DFT results

[r2SCAN meta-GGA] Ti2V2Si3Sn (Pm) (remark: doubtful: it includes the strain energy of another functional's geometry): energy of formation = -0.36 eV/atom
[PET-OMat-S (machine-learned potential)] TiVSi4 (Amm2): volume = 13.7 Å³/atom
[PBE+D3(BJ)] Zn2MgCdTe4 (#25), +1.5% strain applied along the [010] axis: volume = 31.7 Å³/atom
[WC] GaY3P4 (#221) (remark: doubtful): density of states within about 0.2 eV of the Fermi level = 0.302 states/eV per atom
[DFT-LDA] Cr2Mo (#227): density of states within about 0.2 eV of the Fermi level = 1.615 states/eV per atom
[GGA-PBEsol] NiRuSi4 (#166), pressure: 6 GPa: density of states within about 0.2 eV of the Fermi level = 0.333 states/eV per atom
[GGA-PBE] Ir2Co (#164), +2% equibiaxial strain in (0001): density of states within about 0.2 eV of the Fermi level = 1.183 states/eV per atom, mean Fermi velocity = 4.228 10⁵ m/s, spin polarisation near the Fermi level = -19.68 %, largest spin moment on one atom = 1.556 μB, energy relative to the unstrained cell = 21.30 meV/atom, mean in-plane stress, positive in tension = 12.21 GPa
[r2SCAN meta-GGA] Ga6PN5 (P31m), +1% biaxial strain in the (0001) plane: mean electronic relative permittivity = 6.467
[GGA-PBEsol] wurtzite AlSb (P63mc), -0.5% biaxial strain in the (11-20) plane: energy relative to the unstrained cell = 0.520 meV/atom, mean in-plane stress, positive in tension = -0.541 GPa
[SevenNet-l3i5 (machine-learned potential)] CdSe (cadmium selenide) (#225): volume = 23.8 Å³/atom; vs measured: CdSe (P63mc): volume 28.05 Å³/atom (diffraction)
[SevenNet-0 (machine-learned potential)] SnCO4 (P2): volume = 11.3 Å³/atom
[r2SCAN meta-GGA] Ti2NbHfO8 (#8), (100) in-plane biaxial strain of +1.6%, no out-of-plane cell relaxation (remark: doubtful): density of states within about 0.4 eV of the Fermi level = 0.287 states/eV per atom